First-principles data

Task: estimate the MACE-MPA-0 (machine-learned potential) result for CaMgS2 (R-3m).
Answer: bulk elastic modulus 66 GPa

Task: estimate the PBE+D3(BJ) result for molybdenum rhenium sulfide (MoReS₄) (Cm).
Answer: volume 17.1 Å3/atom

Task: estimate the rVV10 result for FeBr3 (R-3) (+2.4% biaxial strain in the (0001) plane).
Answer: magnetic moment per atom 0.00 μB per atom

Q: What does PBEsol give for niobium cadmium arsenide (Nb₂Cd₃As₄) (P4̄3m)?
A: The volume is 23.7 Å3/atom.

Q: What does PET-MAD-S 1.6 (machine-learned potential) give for ordered Mg₀.₅Zn₀.₅O (P3m1) ((0001) plane strained biaxially by +1%)?
A: The E_strain is 1.482 meV atom⁻¹ and the mean in-plane stress σ∥ (positive = tensile) is 1.961 GPa.

Q: What does LDA give for intermetallic Mg₂CeCu₉ (P6₃/mmc) ((112̄0) plane strained biaxially by -3%)?
A: The (112̄0) out-of-plane strain is 3.022 %.

Q: What does PET-OMAD-S (machine-learned potential) give for intermetallic WTi₃ (R3̄m)?
A: The formation enthalpy is 0.05 eV atom⁻¹.

Q: What does MACE-MPA-0 (machine-learned potential) give for intermetallic RuCoAl₂ (P4/mmm)?
A: The formation enthalpy is -0.65 eV atom⁻¹.

Q: What does LDA give for intermetallic Ag₅InSn₂ (Pmm2) (at p = 1 GPa)?
A: The density of states within about 0.2 eV of the Fermi energy is 0.263 states/eV per atom.

Task: estimate the PBEsol result for lead aluminum hafnium oxide (PbAl₂HfO₆) (Imm2) (remark: doubtful: it includes the strain energy of another functional's geometry).
Answer: formation enthalpy -2.74 eV atom⁻¹

Q: What does PBE give for B₅N₂As₃ (Imm2)?
A: The maximum distance from B to its first-shell neighbors is 1.778 Å.

Task: estimate the rSCAN result for lithium copper chloride (LiCuCl₂) (P4/mmm).
Answer: mh* (harmonic average over directions) 0.940 m0

Q: What does PBEsol give for MnP-type iron monophosphide ([100], [001] shear strain component = +3%)?
A: The nearest-neighbor distance averaged over all atoms is 2.203 Å, the minimum first-shell coordination distance d_min of P is 2.179 Å and the maximum distance from P to its first-shell neighbors is 2.587 Å.

Task: estimate the PET-MAD-S 1.6+D3(BJ) (machine-learned potential) result for ordered InP₀.₅As₀.₅ (P4̄m2) ((110) plane strained biaxially by +0.8%).
Answer: volume 26.8 Å3/atom

Q: What does PBE+D3(BJ) give for cadmium tin phosphide (CdSnP₂) (R3m)?
A: The density of states within about 0.2 eV of the Fermi energy is 0.125 states/eV per atom.

Task: estimate the LDA result for ZrCoSi2 (P4/mmm).
Answer: calculated electronic band gap 0.00 eV

Task: estimate the GLLB-SC result for Cu2InGaO4 (Pnnm) (remark: doubtful).
Answer: mh* (harmonic average over directions) 2.780 m0

Task: estimate the MACE-MPA-0 (machine-learned potential) result for YSc4In3N8 (Pm).
Answer: G_Hill 107.8 GPa, isotropic Young's modulus in the Voigt–Reuss–Hill (VRH) scheme 266.8 GPa, Poisson's ratio from the Hill-averaged bulk and shear moduli 0.237, isotropic aggregate VP 7.191 km/s, transverse elastic wave velocity in the polycrystal 4.220 km/s and θD from the mean sound velocity 601.2 K

Q: What does PBE give for titanium iridium silicide (Ti₃IrSi₄) (Pm) (remark: doubtful: it includes the strain energy of another functional's geometry)?
A: The formation enthalpy is -0.62 eV atom⁻¹.

Q: What does PBEsol give for SiGe5N8 (I-4) (+0.75% biaxial strain in the (001) plane) (remark: doubtful)?
A: The mh* (harmonic average over directions) is 1.423 m0.

Task: estimate the MACE-MPA-0 (machine-learned potential) result for ordered Zr₀.₅Ti₀.₅Si (Pmn2₁).
Answer: volume 16.2 Å3/atom

Q: What does PBEsol give for mercury telluride (HgTe) (P6₄22) (remark: doubtful)?
A: The density of states within about 0.2 eV of the Fermi energy is 0.046 states/eV per atom.

Q: What does PBEsol give for t-hafnium oxide ((001) plane strained biaxially by +4.5%)?
A: The (001) out-of-plane strain is -1.405 %.

Q: What does PBEsol give for ordered W₀.₅Mo₀.₅O₃ (Pmm2) ((001) plane strained biaxially by -1.5%) (remark: doubtful)?
A: The E_strain is 9.163 meV atom⁻¹.

Q: What does SCAN give for TaNbCN (P3m1) (ε_[0001] = -2.4%, uniaxial)?
A: The density of states within about 0.2 eV of the Fermi energy is 0.463 states/eV per atom and the mean Fermi velocity ⟨vF⟩ is 4.062 10⁵ m/s.

Q: What does PBEsol give for Ni3Pd (R-3m)?
A: The magnetic moment per atom is 0.57 μB per atom.
In experiments on Ni0.75Pd0.25 (alloy, Fm-3m), the saturation moment per atom is 0.59 μB.

Task: estimate the PBE result for ordered Ba₀.₅Sr₀.₅ZrO₃ (Cmcm).
Answer: formation enthalpy -3.31 eV atom⁻¹

Q: What does PBEsol give for coesite (silica)?
A: The shortest interatomic distance involving Si is 1.616 Å.

Q: What does LDA give for sodium chloride (NaCl) (P6₃/mmc)?
A: The ΔE relative to the B1 phase is 61.83 meV atom⁻¹.

Q: What does PBEsol give for gallium-I?
A: The volume is 19.4 Å3/atom.
When it is measured, the volume is 19.47 Å³/atom (diffraction).

Q: What does revTPSS give for tantalum niobium nitride (Ta₅NbN₆) (Cm) ((010) plane strained biaxially by +0.5%)?
A: The calculated electronic band gap is 0.00 eV.

Q: What does LDA give for ordered Zr₀.₅Ti₀.₅O₂ (P4/mmm) (remark: doubtful)?
A: The mh* (harmonic average over directions) is 0.601 m0.